CsAl(NH2)4 (P4/n): theory against experiment

Volume
- expt.: 11.03 Å³/atom (diffraction)
- expt.: 10.94 Å³/atom (diffraction)
- calculated, r2SCAN+rVV10: 10.16 Å³/atom